Computed values

C14H28CoN2O12 (space group P-1) by r2SCAN+U+rVV10 => pressure coefficient of the band gap dE_g/dP -104 meV/GPa, calculated derivative of the band gap with respect to ln V 1.92 eV, calculated direct-gap volume deformation potential a_V 1.75 eV, logarithmic derivative of the magnetic moment with respect to volume 0.00, bulk modulus (K) 18.4 GPa
tetragonal AgAlGeTe4 (space group No. 82) by r2SCAN+rVV10 => pressure coefficient of the band gap dE_g/dP -98.3 meV/GPa, calculated derivative of the band gap with respect to ln V 3.33 eV, calculated direct-gap volume deformation potential a_V -1.40 eV, bulk modulus (K) 33.9 GPa
tetragonal ordered In0.5Ga0.5Sb (space group No. 122) by r2SCAN+rVV10 => pressure coefficient of the band gap dE_g/dP 135 meV/GPa, calculated derivative of the band gap with respect to ln V -6.86 eV, calculated direct-gap volume deformation potential a_V -6.86 eV, bulk modulus (K) 50.7 GPa; vs measured: In0.5Ga0.5Sb (alloy, F-43m): pressure slope of the gap = 160 meV/GPa
C11H13ClN2O (space group P-1) by r2SCAN+rVV10 => pressure coefficient of the band gap dE_g/dP -124 meV/GPa, calculated derivative of the band gap with respect to ln V 1.69 eV, calculated direct-gap volume deformation potential a_V 1.67 eV, bulk modulus (K) 13.6 GPa
monoclinic Zn3Te2Se (space group No. 9) by r2SCAN+rVV10 => pressure coefficient of the band gap dE_g/dP 81.4 meV/GPa, calculated derivative of the band gap with respect to ln V -4.61 eV, calculated direct-gap volume deformation potential a_V -4.61 eV, bulk modulus (K) 56.7 GPa
monoclinic Ca3Si8P14 (space group No. 14) by r²SCAN => pressure coefficient of the band gap dE_g/dP -45.7 meV/GPa, calculated derivative of the band gap with respect to ln V 2.46 eV, calculated direct-gap volume deformation potential a_V 0.64 eV, bulk modulus (K) 53.8 GPa
C4H22Cl3NdO10 (space group P-1) by r2SCAN+rVV10 (remark: 4f levels left out) => pressure coefficient of the band gap dE_g/dP 83.1 meV/GPa, calculated derivative of the band gap with respect to ln V -2.24 eV, calculated direct-gap volume deformation potential a_V -2.54 eV, bulk modulus (K) 27.0 GPa
rhombohedral Ba4Ir3TaO12 (space group No. 166) by r²SCAN => pressure coefficient of the band gap dE_g/dP 12.6 meV/GPa, calculated derivative of the band gap with respect to ln V -1.83 eV, calculated direct-gap volume deformation potential a_V -2.74 eV, bulk modulus (K) 146 GPa
Na2Ti6O13 (space group C2/m) by r²SCAN => pressure coefficient of the band gap dE_g/dP 19.6 meV/GPa, calculated derivative of the band gap with respect to ln V -2.39 eV, calculated direct-gap volume deformation potential a_V -2.33 eV, bulk modulus (K) 122 GPa
trigonal Pb3Mn5V2O16 (space group No. 164) by r2SCAN+U => pressure coefficient of the band gap dE_g/dP -5.2 meV/GPa, calculated derivative of the band gap with respect to ln V 0.66 eV, calculated direct-gap volume deformation potential a_V 0.42 eV, logarithmic derivative of the magnetic moment with respect to volume 0.23, bulk modulus (K) 125 GPa
Sc2CrSbO8 (space group Cmmm) by r2SCAN+U => pressure coefficient of the band gap dE_g/dP 11.3 meV/GPa, calculated derivative of the band gap with respect to ln V -2.23 eV, calculated direct-gap volume deformation potential a_V -2.13 eV, logarithmic derivative of the magnetic moment with respect to volume 1.52, bulk modulus (K) 197 GPa
Rb2Na2SeS (space group P4mm) by r2SCAN+rVV10 => pressure coefficient of the band gap dE_g/dP 147 meV/GPa, calculated derivative of the band gap with respect to ln V -3.59 eV, calculated direct-gap volume deformation potential a_V -3.82 eV, bulk modulus (K) 24.4 GPa
rhombohedral BiAlO3 (space group No. 167) by r²SCAN => pressure coefficient of the band gap dE_g/dP 7.4 meV/GPa, calculated derivative of the band gap with respect to ln V -1.47 eV, calculated direct-gap volume deformation potential a_V -0.42 eV, bulk modulus (K) 198 GPa
AuF3 (space group P6122) by r2SCAN+rVV10 => pressure coefficient of the band gap dE_g/dP -76.6 meV/GPa, calculated derivative of the band gap with respect to ln V 2.20 eV, calculated direct-gap volume deformation potential a_V 1.70 eV, bulk modulus (K) 28.7 GPa
orthorhombic Mg2GeO4 (space group No. 74) by r²SCAN => pressure coefficient of the band gap dE_g/dP 42.1 meV/GPa, calculated derivative of the band gap with respect to ln V -6.88 eV, calculated direct-gap volume deformation potential a_V -7.09 eV, bulk modulus (K) 163 GPa; vs measured: Mg2GeO4 (Pnma): bulk modulus = 124.6 GPa (powder, synchrotron XRD in a diamond-anvil cell)
orthorhombic GaSeF (space group No. 58) by r2SCAN+rVV10 => pressure coefficient of the band gap dE_g/dP -27.3 meV/GPa, calculated derivative of the band gap with respect to ln V 0.89 eV, calculated direct-gap volume deformation potential a_V 0.89 eV, bulk modulus (K) 32.6 GPa
monoclinic C8H16Cl2S2Se (space group No. 15) by r2SCAN+rVV10 => pressure coefficient of the band gap dE_g/dP -4.2 meV/GPa, calculated derivative of the band gap with respect to ln V 0.06 eV, calculated direct-gap volume deformation potential a_V 0.04 eV, bulk modulus (K) 13.6 GPa
layered antiperovskite Li7O2Br3 (space group No. 139) by r²SCAN => pressure coefficient of the band gap dE_g/dP 154 meV/GPa, calculated derivative of the band gap with respect to ln V -5.93 eV, bulk modulus (K) 38.6 GPa
MgNi4O8 (space group R-3m) by r2SCAN+U => pressure coefficient of the band gap dE_g/dP -11.9 meV/GPa, calculated derivative of the band gap with respect to ln V 1.26 eV, calculated direct-gap volume deformation potential a_V 1.28 eV, logarithmic derivative of the magnetic moment with respect to volume -0.10, bulk modulus (K) 106 GPa
BaY2TiN4 (space group Cmcm) by r²SCAN => pressure coefficient of the band gap dE_g/dP 1.1 meV/GPa, calculated derivative of the band gap with respect to ln V -0.14 eV, calculated direct-gap volume deformation potential a_V 0.46 eV, bulk modulus (K) 131 GPa
orthorhombic Mn2(AsO4)(OH) (space group No. 58) by r2SCAN+U => pressure coefficient of the band gap dE_g/dP -35.4 meV/GPa, calculated derivative of the band gap with respect to ln V 2.50 eV, calculated direct-gap volume deformation potential a_V 2.64 eV, logarithmic derivative of the magnetic moment with respect to volume 0.06, bulk modulus (K) 70.6 GPa
Sr3TaP3O (space group Pnma) by r2SCAN+rVV10 => pressure coefficient of the band gap dE_g/dP -20.2 meV/GPa, calculated derivative of the band gap with respect to ln V 1.08 eV, calculated direct-gap volume deformation potential a_V 1.18 eV, bulk modulus (K) 53.4 GPa
monoclinic BaAg2SiTe2S2 (space group No. 5) by r2SCAN+rVV10 => pressure coefficient of the band gap dE_g/dP -39.5 meV/GPa, calculated derivative of the band gap with respect to ln V 1.14 eV, calculated direct-gap volume deformation potential a_V 1.14 eV, bulk modulus (K) 28.9 GPa
monoclinic ordered Hf0.5Zr0.5O2 (space group No. 14) by r²SCAN => pressure coefficient of the band gap dE_g/dP 15.6 meV/GPa, calculated derivative of the band gap with respect to ln V -3.37 eV, calculated direct-gap volume deformation potential a_V -3.37 eV, bulk modulus (K) 216 GPa